{"formula": "In3 N4 Y1", "sg": "Pm-3m", "xc": "WC", "average volume per atom [Å3/atom]": 13.4}
{"formula": "Cs4InNbBr12", "sg": "R-3m", "case": "+0.8% uniaxial strain along [11-20]", "xc": "PET-MAD-S 1.6 (machine-learned potential)", "average volume per atom [Å3/atom]": 36.0}
{"formula": "Na2CaCrF7", "sg": "Ima2", "xc": "PBE+U", "average volume per atom [Å3/atom]": 15.3}
{"formula": "Al1 As3 Ga3 P1", "sg": "Cm", "xc": "WC", "average volume per atom [Å3/atom]": 22.6}
{"formula": "O5 Ti1 W1", "sg": "Pmc2₁", "xc": "PET-OMat-S (machine-learned potential)", "average volume per atom [Å3/atom]": 16.8}
{"formula": "SiGe", "sg": "P-3m1", "xc": "GFN1-xTB (tight binding)", "average volume per atom [Å3/atom]": 23.2}
{"formula": "B2 TiZn", "xc": "PET-MAD-S 1.6 (machine-learned potential)", "average volume per atom [Å3/atom]": 15.3}
{"formula": "Te (tellurium)", "sg": "Pm-3m", "case": "at 4.5 gigapascals", "measured": "Te (P3121) at ambient pressure: volume 33.94 Å³/atom (diffraction)", "xc": "PBEsol", "average volume per atom [Å3/atom]": 29.3}
{"formula": "As6 Ga1 In5", "sg": "Cm", "case": "under biaxial strain of +1.2% in the (001) plane", "xc": "MACE-MPA-0 (machine-learned potential)", "average volume per atom [Å3/atom]": 29.2}
{"formula": "Fe2 Ga10 Hf1 Sr1", "sg": "Pmmm", "xc": "PBE", "average volume per atom [Å3/atom]": 17.7}
{"formula": "ScTaO4", "sg": "Cmc21", "case": "-0.8% biaxial strain in the (100) plane", "xc": "PBE", "average volume per atom [Å3/atom]": 12.9}
{"formula": "CuInO₂ (copper indium oxide)", "sg": "P4mm", "measured": "CuInO2 (R-3m): volume 13.60 Å³/atom (diffraction)", "xc": "SevenNet-l3i5 (machine-learned potential)", "average volume per atom [Å3/atom]": 13.9}
{"formula": "S2 Se2 Ta1 W1", "sg": "Pm", "xc": "PBE+D3(BJ)", "average volume per atom [Å3/atom]": 19.3}
{"formula": "Ir2 O8 Ru1 W1", "sg": "Pmmm", "xc": "PBE", "average volume per atom [Å3/atom]": 11.1}
{"formula": "Hf2 Mg1 O6 Zn1", "sg": "R3", "xc": "SevenNet-0 (machine-learned potential)", "average volume per atom [Å3/atom]": 11.8}
{"formula": "As1 Ga3 O12 P2", "sg": "C2", "case": "under biaxial strain of -0.8% in the (100) plane", "xc": "MACE-MPA-0+D3(BJ) (machine-learned potential)", "average volume per atom [Å3/atom]": 13.2}